According to PBEsol, CaSr₅ (P4/mmm, #123) has a lattice constant a of 4.642 Å, a lattice constant c of 13.72 Å, a density of 2.686 g/cm³ and a mean distance to the nearest neighbour of 3.981 Å.

According to r²SCAN, CaAs (P-62m) (-1% uniaxial strain along [0001]) has a lattice constant a of 7.884 Å, a lattice constant c of 5.867 Å, a density of 3.628 g/cm³, a mean distance to the nearest neighbour of 2.770 Å, a shortest distance from As to its first shell of neighbours of 2.497 Å and a longest distance from As to its first shell of neighbours of 2.550 Å. In experiments on unstrained CaAs (P-62m), a = 7.858, c = 5.921 Å (diffraction).

According to r2SCAN+D3(BJ), C₈H₇SbTe₂ (P2₁, #4) (-1% biaxial strain in the (001) plane) has a lattice constant a of 3.758 Å, a lattice constant b of 11.13 Å, a lattice constant c of 12.00 Å, a density of 3.192 g/cm³, a mean distance to the nearest neighbour of 1.313 Å and a shortest distance from Sb to its first shell of neighbours of 1.777 Å.

At the PBEsol level, InMn₂Ta (P4/mmm, #123) (no spin) shows a lattice constant a of 3.096 Å, a lattice constant c of 6.053 Å, a density of 11.61 g/cm³ and a mean distance to the nearest neighbour of 2.625 Å.

According to r²SCAN, HfSnK₂Se₄ (P2/m, #10) (P2/m order with 46% unlike pairs) has a lattice constant a of 7.375 Å, a lattice constant b of 4.076 Å, a lattice constant c of 7.822 Å, a density of 5.094 g/cm³ and a mean distance to the nearest neighbour of 2.876 Å.

At the r²SCAN level, VLaSrO₄ (I4mm, #107) shows a lattice constant a of 3.868 Å, a lattice constant c of 12.59 Å, a density of 6.023 g/cm³ and a mean distance to the nearest neighbour of 2.114 Å.

At the HSE06 level, NiGeF₄ (C2/c, #15) (at 3 GPa) shows a lattice constant a of 6.896 Å, a lattice constant b of 10.79 Å, a lattice constant c of 4.997 Å, a density of 4.621 g/cm³, a mean distance to the nearest neighbour of 2.020 Å and a mean distance from the Ni site to its 6 nearest neighbours of 2.009 Å.

According to r²SCAN, GaIn₂B₂N₅ (R3m, #160) has a lattice constant a of 3.103 Å, a lattice constant c of 38.81 Å, a density of 6.019 g/cm³ and a mean distance to the nearest neighbour of 1.756 Å.

According to HSE06+D3, O₂BrF (Cc, #9) (at 3 GPa) has a lattice constant a of 8.685 Å, a lattice constant b of 4.971 Å, a lattice constant c of 6.137 Å, a density of 3.727 g/cm³, a mean distance to the nearest neighbour of 1.649 Å and a shortest distance from Br to its first shell of neighbours of 1.589 Å.

At the r²SCAN level, AlAg₂ (C2/c, #15) shows a lattice constant a of 8.540 Å, a lattice constant b of 5.014 Å, a lattice constant c of 5.476 Å, a density of 8.162 g/cm³, a mean distance to the nearest neighbour of 2.788 Å and a β of the conventional cell of 122.6 °. In experiments on AlAg2 (Mg type (hP2), P63/mmc), the density is 8.12 g/cm³.

At the r²SCAN level, AuCuNiSr (Pm, #6) shows a lattice constant a of 5.743 Å, a lattice constant b of 4.278 Å, a lattice constant c of 7.229 Å, a density of 8.074 g/cm³, a mean distance to the nearest neighbour of 2.580 Å and a β of the conventional cell of 109.6 °.

According to PBEsol, Ni₃FeMn₂ (P4/mmm, #123) has a lattice constant a of 2.435 Å, a lattice constant c of 10.70 Å, a density of 8.953 g/cm³ and a mean distance to the nearest neighbour of 2.435 Å.